Mn2ZnAs2 (P-3m1): calculated and measured properties

Lattice constant a
- calculated, rev-vdW-DF2: 3.909 Å
- calculated, PBE: 3.971 Å
- calculated, PBEsol: 3.792 Å
- calculated, optB88-vdW: 3.945 Å
- calculated, PBE+U: 4.233 Å
- calculated, AM05: 3.835 Å
- calculated, vdW-DF-cx: 3.879 Å
- calculated, optB86b-vdW: 3.91 Å
- calculated, vdW-DF3-opt2: 3.894 Å
- calculated, rVV10: 3.896 Å
- experiment: 4.099 Å (diffraction)

Volume
- calculated, HSE06: 20.4 Å³/atom
- calculated, PBE: 18.1 Å³/atom
- calculated, r²SCAN: 19.52 Å³/atom
- calculated, rVV10: 18.28 Å³/atom
- calculated, PBEsol: 16.7 Å³/atom
- calculated, r2SCAN0: 20.4 Å³/atom
- calculated, BEEF-vdW: 17.44 Å³/atom
- calculated, vdW-DF-cx: 17.13 Å³/atom
- calculated, PBE0: 20.36 Å³/atom
- calculated, r2SCANh: 19.96 Å³/atom
- calculated, PBE+D3: 14.8 Å³/atom
- calculated, HSEsol: 19.62 Å³/atom
- calculated, vdW-DF3-opt2: 17.42 Å³/atom
- calculated, revTPSS: 14.83 Å³/atom
- experiment: 19.13 Å³/atom (diffraction)

Lattice constant c
- calculated, PBE: 6.624 Å
- calculated, vdW-DF-cx: 6.574 Å
- calculated, optB88-vdW: 6.679 Å
- calculated, PBEsol: 6.555 Å
- calculated, AM05: 6.542 Å
- calculated, vdW-DF3-opt2: 6.633 Å
- calculated, rVV10: 6.951 Å
- calculated, PBE+U: 6.583 Å
- calculated, rev-vdW-DF2: 6.641 Å
- calculated, optB86b-vdW: 6.606 Å
- experiment: 6.572 Å (diffraction)